Computed values

## trigonal C5Si3TiW in P3m1
optB86b-vdW results
remark: doubtful: the cell's symmetry or starting geometry may have kept it from a lower structure
mean density of states in a window of roughly ±0.4 eV centred on EF: 0.312 states/eV per atom

## monoclinic As10Au3Ba6Cu9Zn2 in P2, far pair
DFT-LDA results
mean density of states in a window of roughly ±0.4 eV centred on EF: 0.320 states/eV per atom

## tetragonal PdSi2Zr2 in P4/mbm
optB88-vdW results
mean density of states in a window of roughly ±0.4 eV centred on EF: 0.425 states/eV per atom

## Ta2Nb3CN4 in P-6m2, Zr substituting for Nb (site 2 of 2), 1 in 12
r2SCAN+rVV10 results
mean density of states in a window of roughly ±0.4 eV centred on EF: 0.356 states/eV per atom

## monoclinic Nb3SeTe7W in Cm
rVV10 results
mean density of states in a window of roughly ±0.4 eV centred on EF: 0.658 states/eV per atom

## ikunolite (Bi4S3) in R-3m
r2SCAN+D3(BJ)-ATM results
mean density of states in a window of roughly ±0.4 eV centred on EF: 0.172 states/eV per atom

## fluorite-type PtSn2, vanadium replacing platinum, 1 in 8
HISS results
mean density of states in a window of roughly ±0.4 eV centred on EF: 0.214 states/eV per atom
spin polarization near the Fermi level: -1.49 %
cell spin magnetic moment: 2.686 Bohr magnetons
largest atomic spin magnetic moment: 2.619 Bohr magnetons

## rhombohedral AuGa2Sc4Zn in R-3m
r2SCAN meta-GGA results
mean density of states in a window of roughly ±0.4 eV centred on EF: 0.622 states/eV per atom

## orthorhombic CY3 in Immm
HISS results
mean density of states in a window of roughly ±0.4 eV centred on EF: 0.773 states/eV per atom

## Pt5Se7Te3 in P1
r2SCAN+D3(BJ) results
mean density of states in a window of roughly ±0.4 eV centred on EF: 0.276 states/eV per atom

## orthorhombic Nb3PdTi4 in Pmmm, neutral V_Nb defect (8-fold site), 32-atom cell
HSE06 hybrid DFT results
mean density of states in a window of roughly ±0.4 eV centred on EF: 0.985 states/eV per atom

## TaNb12Sb3 in Pmmm
LAK results
mean density of states in a window of roughly ±0.4 eV centred on EF: 0.678 states/eV per atom

## SrPd2Al in R-3m, La substituting for Sr, 1 in 8
HISS results
mean density of states in a window of roughly ±0.4 eV centred on EF: 0.376 states/eV per atom

## hexagonal B4Fe in P63/mmc, O_B defect (7-fold site), 1 in 32
GGA-PBEsol results
mean density of states in a window of roughly ±0.4 eV centred on EF: 0.373 states/eV per atom
spin polarization near the Fermi level: -5.41 %

## tetragonal MoNTa in P4/nmm
DFT-LDA results
mean density of states in a window of roughly ±0.4 eV centred on EF: 0.283 states/eV per atom

## SnGe4 in Cm, neutral Ge vacancy (site 3 of 8), 30-atom cell
HSE06 hybrid DFT results
remark: doubtful: a label or description may not fit the structure that was computed
mean density of states in a window of roughly ±0.4 eV centred on EF: 0.180 states/eV per atom

## Hf2GeSb in P63/mmc, neutral Sb-on-Ge antisite, 32-atom cell
optB88-vdW results
mean density of states in a window of roughly ±0.4 eV centred on EF: 0.454 states/eV per atom

## hexagonal Mo3Ni2O8 in P63mc
AM05 results
remark: doubtful: a label or description may not fit the structure that was computed
mean density of states in a window of roughly ±0.4 eV centred on EF: 0.450 states/eV per atom
spin polarization near the Fermi level: -40.83 %
largest atomic spin magnetic moment: 1.454 Bohr magnetons
expt.: ordered moment 1.1 μB (hexagonal, polar honeycomb M2Mo3O8 type, single crystal, for Ni, 2 K, single-crystal neutron diffraction)

## monoclinic B4InSb5 in Cm, Ge_B defect (site 2 of 2), 1 in 12
r2SCAN+SOC results
mean density of states in a window of roughly ±0.4 eV centred on EF: 0.151 states/eV per atom

## cubic Ba2NbO6Ti in Fm-3m, neutral Ti_i defect, 40-atom cell
GGA-PBEsol results
mean density of states in a window of roughly ±0.4 eV centred on EF: 0.249 states/eV per atom

## tetragonal CuIn2MnS4 in I-42m
r2SCAN+rVV10 results
mean density of states in a window of roughly ±0.4 eV centred on EF: 0.343 states/eV per atom
spin polarization near the Fermi level: -45.50 %
largest atomic spin magnetic moment: 4.164 Bohr magnetons

## tetragonal AgAu4 in I4/mmm, neutral Ag_i defect, 25-atom cell
r2SCAN+SOC results
mean density of states in a window of roughly ±0.4 eV centred on EF: 0.255 states/eV per atom

## cubic AuLaYZn in F-43m, neutral Au_Zn defect, 32-atom cell
r2SCAN+SOC results
mean density of states in a window of roughly ±0.4 eV centred on EF: 0.752 states/eV per atom

## WPt3 in Pmmn
r2SCAN meta-GGA results
mean density of states in a window of roughly ±0.4 eV centred on EF: 0.548 states/eV per atom

## alpha-B2Mo, Lu_Mo defect, 5.56% Lu
GGA-PBEsol results
mean density of states in a window of roughly ±0.4 eV centred on EF: 0.471 states/eV per atom

## rhombohedral CN3Y8 in R-3m, neutral Y_i defect, 48-atom cell
DFT-LDA results
mean density of states in a window of roughly ±0.4 eV centred on EF: 0.764 states/eV per atom

## trigonal Ba3Hf2O9Sc in P-3m1, neutral V_Ba defect (site 1 of 2), 30-atom cell
HSE06 hybrid DFT results
mean density of states in a window of roughly ±0.4 eV centred on EF: 0.570 states/eV per atom

## tetragonal Co5Si3U in P4/mmm
GGA-PBEsol results
remark: doubtful
mean density of states in a window of roughly ±0.4 eV centred on EF: 1.446 states/eV per atom
spin polarization near the Fermi level: 28.35 %

## orthorhombic Ru2Si in Pnma
GGA-PBEsol results
mean density of states in a window of roughly ±0.4 eV centred on EF: 0.781 states/eV per atom

## BaAu2AgGa in I-4m2, neutral Ga vacancy, 25-atom cell
HSE06 hybrid DFT results
mean density of states in a window of roughly ±0.4 eV centred on EF: 0.371 states/eV per atom

## A15 SnTa3, Li_Sn defect, 1 in 8
HSE06 hybrid DFT results
mean density of states in a window of roughly ±0.4 eV centred on EF: 0.858 states/eV per atom

## monoclinic Hf2Mo3Si4 in P21/c
rev-vdW-DF2 results
mean density of states in a window of roughly ±0.4 eV centred on EF: 0.550 states/eV per atom